Simulation summary

We ran HSE06@PBE on Li4Br3Cl in Pm-3m (+2.25% shear strain between [001] and [110]) and found that its calculated smallest direct gap is 6.252 eV.
When RbAuSe in Cmcm (+4.5% biaxial strain in the (001) plane) is calculated with HSE06@PBE, the calculated smallest direct gap is 2.848 eV.
When BaSr2Ti3O9 in Cmmm (+2% equibiaxial strain in (001)) is calculated with GGA-PBEsol, the calculated smallest direct gap is 1.974 eV.
When HfZrSi2O8 in C2/m is calculated with HSEsol, the calculated smallest direct gap is 4.290 eV.
We ran GGA-PBE on CrFeO3 in R32 and found that its calculated smallest direct gap is 0.509 eV. Experimentally, CrFeO3 (alloy, R-3c) has a band gap of 1.67 eV (diffuse reflectance at room temperature).
We ran PBE0@PBE on Ba2AlTaO6 in Fm-3m and found that its calculated smallest direct gap is 6.191 eV.
When CdZnSSe in P3m1 (+0.5% equibiaxial strain in (0001)) is calculated with GGA-PBEsol, the calculated smallest direct gap is 0.962 eV. When Cd0.5Zn0.5S0.5Se0.5 (wurtzite, P63mc) is measured, the band gap is 2.45 eV (film, 300 K, optical transmission).
We ran HSE06@PBE on SnGe3O8 in C2 and found that its calculated smallest direct gap is 4.589 eV.
We ran optB88-vdW on Hf2ZrSi3N8 in P1 and found that its calculated smallest direct gap is 2.660 eV.
When InGa2N3 in P6_3mc (under uniaxial strain of +2% in the [11-20] direction) is calculated with r²SCAN, the calculated smallest direct gap is 0.857 eV.
When GeTiO4 in F-43m is calculated with PBE0, the calculated smallest direct gap is 6.870 eV.
When ordered Ge2.5Si0.5N4 in R-3m (+1.5% equibiaxial strain in (11-20)) is calculated with GGA-PBE, the calculated smallest direct gap is 1.726 eV.
We ran rVV10 on ordered Sn0.5Ge0.5Se in Pmn2_1 (cell parameters taken from SnGeS2) and found that its calculated smallest direct gap is 0.760 eV.
When V2O5 in P-1 is calculated with HSE06, the calculated smallest direct gap is 3.294 eV. In the lab, V2O5 (Pmmn) shows a smallest direct gap of 2.3 eV (powder, diffuse reflectance).
We ran HSE06 on Lu4AlNbO10 in Cc and found that its calculated smallest direct gap is 5.121 eV.
We ran HSEsol on 1T-SnSe2 in P-3m1 and found that its calculated smallest direct gap is 1.465 eV. In the lab, it shows a smallest direct gap of 1.62 eV (CdI2 type, single crystal, 300 K, forbidden direct transitions, optical absorption edge).